{"formula": "AlIn3O6", "sg": "R-3, no. 148", "xc": "r2SCAN", "modulus of elasticity in shear [GPa]": 78.4, "E [GPa]": 206, "transverse contraction ratio": 0.31, "theoretical density [g/cc]": 6.56, "bulk modulus [GPa]": 181, "AU": 0.43}
{"formula": "Pb3P2S8", "sg": "P213, no. 198", "xc": "r2SCAN+rVV10", "electric field gradient Vzz at Pb [×10²¹ V/m²]": -11.7, "(Vxx − Vyy)/Vzz at the Pb site": 0.75}
{"formula": "Tl2NaAsCl6", "sg": "R-3, no. 148", "xc": "HSE06", "calculated bandgap energy [eV]": 4.1}
{"formula": "Mn2ZnCl6", "sg": "C2/c, no. 15", "xc": "r2SCAN+U+rVV10", "largest magnetic moment from the spin density integrated over an atomic sphere [μ_B]": 4.39, "stabilization energy of the best altermagnetic state over the best competing magnetic state [meV per magnetic atom]": -12}
{"formula": "Sn2ZrSc3", "sg": "Cmmm, no. 65", "xc": "r2SCAN", "tin 5p occupation number per atom": 3.3, "band center ε_5p − EF of occupied Sn states [eV]": -2.46}
{"formula": "distorted infinite-layer FeCaO2", "xc": "r2SCAN+U", "net spin moment [μ_B/atom]": 0.0}
{"formula": "Y2AuAs", "sg": "Cmcm", "xc": "r2SCAN", "average net Bader charge per Y atom [e]": 1.78, "average net Bader charge per Au atom [e]": -1.67, "average net Bader charge per As atom [e]": -1.89}
{"formula": "cubic double perovskite IrYSr2O6", "xc": "r2SCAN", "electric field gradient Vzz at Sr [×10²¹ V/m²]": 0.00, "electric field gradient Vzz at Y [×10²¹ V/m²]": 0.00, "electric field gradient Vzz at Ir [×10²¹ V/m²]": 0.00, "electric field gradient Vzz at O [×10²¹ V/m²]": 5.66, "(Vxx − Vyy)/Vzz at the O site": 0.00, "O NQCC (absolute value) [MHz]": 3.51}
{"formula": "AuAgTeS3", "sg": "P21/m, no. 11", "xc": "r2SCAN", "calculated Eg^SOC [eV]": 0.08}
{"formula": "Zr4CaO9", "sg": "C2/m, no. 12", "xc": "r2SCAN", "average net Bader charge per Ca atom [e]": 1.55, "average net Bader charge per Zr atom [e]": 2.67, "average net Bader charge per O atom [e]": -1.36}
{"formula": "K2BiPuSe4", "sg": "P2/m", "xc": "r2SCAN+rVV10", "net spin moment [μ_B/atom]": 0.6}
{"formula": "Ir5La2Ge3", "sg": "Ibam, no. 72", "xc": "r2SCAN", "calculated bandgap energy [eV]": 0.0}
{"formula": "Nb2Ru3Pd3", "sg": "Pmmm", "xc": "r2SCAN", "avg. Bader vol. (Nb) [Å³]": 12.3, "avg. Bader vol. (Ru) [Å³]": 15.7, "avg. Bader vol. (Pd) [Å³]": 15.6}
{"formula": "SbAs2", "sg": "C2/m", "xc": "r2SCAN+rVV10", "Sb 5s contribution to N(EF) in states per eV per Sb atom": 0.017, "Sb 5p contribution to N(EF) in states per eV per Sb atom": 0.28, "As 4s contribution to N(EF) in states per eV per As atom": 0.005, "As 4p contribution to N(EF) in states per eV per As atom": 0.042}
{"formula": "MnCoP2O7", "sg": "P1, no. 1", "xc": "r2SCAN+U", "NN P–O separation [Å]": 1.52, "NN Co–O separation [Å]": 2.05, "NN Mn–O separation [Å]": 2.13}
{"formula": "C8H12N2NiO4S2", "sg": "P21, no. 4", "xc": "r2SCAN+rVV10", "C46 [GPa]": -0.4}
{"formula": "Mg2HfTiN4", "sg": "P2/m", "xc": "r2SCAN", "heat of formation [eV atom⁻¹]": -1.6}
{"formula": "PdNiLa2P2", "sg": "P-6m2, no. 187", "xc": "HSE06", "calculated bandgap energy [eV]": 0.0}
{"formula": "BaAg2SiTe2Se2", "sg": "C2", "xc": "r2SCAN+rVV10", "rate of change of the band gap with pressure [meV/GPa]": -88.1, "calculated bandgap volume deformation potential αV [eV]": 2.84, "calculated volume deformation potential of the minimum direct band gap [eV]": 2.84, "bulk modulus [GPa]": 32.3}
{"formula": "La2Pt4AgAs3", "sg": "P-4m2", "xc": "r2SCAN", "La 5d contribution to N(EF) in states per eV per La atom": 0.53, "La 4f contribution to N(EF) in states per eV per La atom": 0.10, "Pt 5d contribution to N(EF) in states per eV per Pt atom": 0.40, "Ag 4d contribution to N(EF) in states per eV per Ag atom": 0.062, "As 4s contribution to N(EF) in states per eV per As atom": 0.062, "As 4p contribution to N(EF) in states per eV per As atom": 0.40}
{"formula": "Fe4EuP12", "sg": "Im-3, no. 204", "xc": "r2SCAN", "avg. Bader vol. (Eu) [Å³]": 16.0, "avg. Bader vol. (Fe) [Å³]": 10.0, "avg. Bader vol. (P) [Å³]": 15.0}
{"formula": "MgZrV2O6", "sg": "P1", "xc": "r2SCAN+U", "C11 [GPa]": 317, "C12 [GPa]": 158, "C13 [GPa]": 121, "C22 [GPa]": 317, "C23 [GPa]": 125, "C33 [GPa]": 263}
{"formula": "TaIr", "sg": "P21/m", "xc": "r2SCAN", "Ta 5d contribution to N(EF) in states per eV per Ta atom": 0.61, "Ir 5d contribution to N(EF) in states per eV per Ir atom": 0.34}
{"formula": "Pb2TeS", "sg": "R-3m, no. 166", "xc": "r2SCAN+rVV10", "NN Pb–S separation [Å]": 3.00, "NN Pb–Te separation [Å]": 3.22}
{"formula": "VBe2CsCl8", "sg": "R-3, no. 148", "xc": "r2SCAN+U+rVV10", "NN Be–Cl separation [Å]": 1.94, "NN V–Cl separation [Å]": 2.40, "NN Cs–Cl separation [Å]": 3.49}
{"formula": "SnLa2Si", "sg": "P21/m, no. 11", "xc": "r2SCAN", "plasma energy ħω_p [eV]": 2.37, "square root of the mean-square Fermi velocity [×10⁵ m/s]": 3.32, "ρλ [×10⁻¹⁶ Ω m²]": 30.7, "ωp,min [eV]": 1.37, "ωp,max [eV]": 3.54, "ρλ product along the best axis [×10⁻¹⁶ Ω m²]": 14.4}
{"formula": "VMoRhPt", "sg": "Pmmm", "xc": "r2SCAN", "V 3d contribution to N(EF) in states per eV per V atom": 0.74, "Mo 4d contribution to N(EF) in states per eV per Mo atom": 0.64, "Rh 4d contribution to N(EF) in states per eV per Rh atom": 0.30, "Pt 5d contribution to N(EF) in states per eV per Pt atom": 0.19}
{"formula": "HfRb2CsBr8", "sg": "P2/m, no. 10", "xc": "r2SCAN+rVV10", "N(EF) with SOC [per eV per atom]": 0.05}
{"formula": "MnNi3Mg3O8", "sg": "R-3m, no. 166", "xc": "r2SCAN+U", "volume per atom [Å3/atom]": 10}
{"formula": "ZnBa2S3", "sg": "Pnma, no. 62", "xc": "HSE06", "calculated direct gap Eg^dir [eV]": 2.91, "calculated Eg^SOC [eV]": 2.89, "measured": "band gap 3.18 eV (powder, optical absorption spectrum)"}
{"formula": "Zn5Ru", "sg": "Immm, no. 71", "xc": "r2SCAN", "interband contribution to ε2 at 0.5 eV": 19, "interband contribution to ε2 at 0.75 eV": 18, "interband contribution to ε2 at 1 eV": 15, "interband contribution to ε2 at 1.25 eV": 15, "interband contribution to ε2 at 1.5 eV": 22, "interband contribution to ε2 at 2 eV": 13}
{"formula": "SnAlY2", "sg": "Amm2, no. 38", "xc": "r2SCAN", "unscreened free-carrier plasma energy ħω_p [eV]": 3.16, "minimum Drude plasma frequency over polarization directions [eV]": 1.70, "lowest plasmon frequency [eV]": 13.58, "opaque-surface solar absorptance α_sol [%]": 54, "visible transmittance T_vis at a film thickness of 10 nm [%]": 31, "spectral width of the hyperbolic regime [eV]": 0.00}